First-principles data

| Formula | Space group | Method | Mean atomic volume [A^3/atom] | expt. |
|---|---|---|---|---|
| hexagonal PdCsH3 | P63/mmc, No. 194 | DFT-r2SCAN | 18.1 | - |
| tetragonal Mo2BaP2 | I4/mmm, No. 139 | DFT-PBEsol | 20.2 | - |
| orthorhombic iridium sesquisulfide | Pbcn, No. 60 | DFT-r2SCAN | 15.8 | - |
| rhombohedral IrKTe2 | R-3m, No. 166 | r2SCAN+rVV10 | 27.6 | - |
| rhombohedral VBi2LiO6 | R3, No. 146 | DFT-r2SCAN | 12.4 | - |
| tetragonal Li2SiP2 | I-42d, No. 122 | r2SCAN+rVV10 | 17.3 | - |
| hexagonal InCu2Y | P63/mmc, No. 194 | DFT-r2SCAN | 18.6 | InCu2Y (Fm-3m): volume = 17.98 Å³/atom (diffraction) |
| monoclinic WAlKO5 | Cc, No. 9 | DFT-r2SCAN | 13.3 | - |
| Rb3Lu2(AsO4)3 | C2/c | DFT-r2SCAN | 16.7 | - |
| Sc2Ir3AuZn2 | P4/mmm | DFT-PBEsol | 15.2 | - |
| cubic PtCa3Ba | Pm-3m, No. 221 | DFT-r2SCAN | 38.1 | - |
| cubic CaGe3Te4 | Pm-3m, No. 221 | r2SCAN+rVV10 | 27.9 | - |
| orthorhombic Cu5Cs2Se4 | Cmcm, No. 63 | r2SCAN+rVV10 | 22.7 | - |
| tetragonal PbLiCsS2 | I-4m2, No. 119 | DFT-r2SCAN | 31.4 | - |
| AgPt(CN)3 | Cc | DFT-r2SCAN | 22.2 | - |
| cubic Ni2BaRbH6 | Fm-3m, No. 225 | DFT-r2SCAN | 11.2 | - |
| Na3Cu3O2Te | R-3m | DFT-r2SCAN | 17.6 | - |
| tetragonal Na2KCsTe2 | P4mm, No. 99 | r2SCAN+rVV10 | 37.3 | - |
| tetragonal ZrAsS | P4/nmm, No. 129 | DFT-r2SCAN | 18.4 | - |
| chalcopyrite CaGeN2 | - | DFT-r2SCAN | 13.1 | - |
| orthorhombic LuBC | Cmcm, No. 63 | r2SCAN+rVV10 | 11.8 | - |
| monoclinic terbium oxide hydroxide | - | r2SCAN+rVV10 | 11.1 | - |
| orthorhombic LuTeCl | Pmmn, No. 59 | r2SCAN+D4 | 31.7 | - |
| triclinic Be2NaCsCl6 | P1, No. 1 | r2SCAN+rVV10 | 25.7 | - |